[PBE0@PBE] antifluorite SnK2Cl6: calculated bandgap = 4.6 eV
[PET-OMAD-S (machine-learned potential)] Ti2SrBaO6 in P4/mmm, -0.75% [001] uniaxial strain (remark: without LO-TO splitting): ω_max(Γ) = 721 1/cm
[PET-MAD-S 1.6 (machine-learned potential)] Mg2MoN2Br in P-6m2: E_form = -0.7 eV/atom
[PET-OMat-S (machine-learned potential)] FeBi2AlO6 in R3: lowest zone-center optical phonon frequency (negative if imaginary) = 82.32 1/cm
[SCAN] InGaAsSb in Pmm2: cell volume per atom = 28 Å3/atom
[LDA] Ti2N2O in Cmc21: lowest zone-center optical phonon frequency (negative if imaginary) = 85.38 1/cm
[r2SCAN+rVV10] TaReB4 in P-6m2: DOS near EF (about ±0.4 eV) = 0.262 states/eV per atom
[r2SCAN] MnCoCSe in Pmn21: calculated bandgap = 0.0 eV
[MACE-MPA-0 (machine-learned potential)] ZrSi6C4Ge3 in R3m: cell volume per atom = 15 Å3/atom
[LDA] Cu10HfSr in P6/mmm, -1.5% isotropic strain within the (10-10) plane: cell volume per atom = 13 Å3/atom
[PET-OMAD-S (machine-learned potential)] Cs6OCl4 in R-3c, -1.6% [11-20] uniaxial strain: elastic strain energy = 0.493 meV per atom, uniaxial stress σ (positive in tension) = -0.268 GPa
[WC] CuNaClI in P4/mmm: calculated bandgap = 0.0 eV
[PET-OMAD-S (machine-learned potential)] HfSiC2 in P63mc (remark: without LO-TO splitting): ω_max(Γ) = 800 1/cm
[PBE+D3(BJ)] Br2Cl3F3 in Cm: hole effective mass (harmonic mean over directions) = 3.295 mₑ
[PET-OMat-S (machine-learned potential)] CsCl-type ZnY: isotropic aggregate VP = 4.205 km s⁻¹, transverse elastic wave velocity in the polycrystal = 2.420 km s⁻¹, Debye temperature derived from elastic moduli = 281.7 K [observed: Debye temperature = 307 K (from the elastic constants, on a single crystal)]
[PBEsol] wurtzite CdO in P63mc (remark: doubtful): Voigt–Reuss–Hill shear modulus = 16.05 GPa, E_Hill = 45.77 GPa, C11 = 136.6 GPa, C12 = 105.6 GPa, C13 = 90.71 GPa, C33 = 103.7 GPa